Simulation summary

With r2SCAN, we obtain for cubic antiperovskite PdCu3N a near-Fermi-level density of states (DOS, window half-width ≈ 0.4 eV) of 0.118 states/eV per atom.
With PET-MAD-S 1.6 (machine-learned potential), we obtain for a neutral V_Al center (next to 8 Al and 4 Mg) in Al3Mg (space group Cmmm, #65) (32-atom supercell, Al-rich conditions) an energy of formation of 0.77 eV.
With r2SCAN, we obtain for the pyrite-type palladium diselenide (001) surface (6.2-Å-thick slab) (remark: doubtful: it includes the strain energy of another functional's geometry) a surface energy σ of 0.26 J/m2.
With MACE-MPA-0 (machine-learned potential), we obtain for Al5Sb4As (space group I-4, #82) a cell volume per atom of 28.4 Å^3/atom.
Experiment gives SnSb (Fm-3m) a = 6.142 Å (cubic B1). With r2SCAN, we obtain for rock-salt SnSb (space group Fm-3m) a cell parameter a of 6.138 Å.
When bulk HfSe2 (P-3m1) is measured, the band gap is 1.1 eV. With LDA, we obtain for a sheet of 1T-hafnium diselenide (2 layers thick) a calculated band gap of 0.23 eV.
Calculations on TaNb3AsP3 (space group Pmm2) with PBE yield a ΔHf of -0.93 eV per atom.
With r2SCAN+D3(BJ), we obtain for MoSTe (space group Cm, #8) a cell parameter a of 27.59 Å, a cell length b of 3.344 Å, a c-axis lattice parameter of 5.769 Å and a β (conventional cell) of 101.4 °.
With EAM (force field), we obtain for Pt3FeNi4 (space group I4/mmm, #139) a bulk modulus K of 202 GPa.
Calculations on La3YO6 (space group P3m1) with PBEsol yield a calculated band gap of 3.84 eV.
With r2SCAN, we obtain for a sheet of SnSSe (space group P3m1, #156) (2 layers thick) an IP of 6.29 eV.
Calculations on MgZn3Si4O12 (space group C2) with HSE06@PBE yield a calculated band gap of 5.78 eV.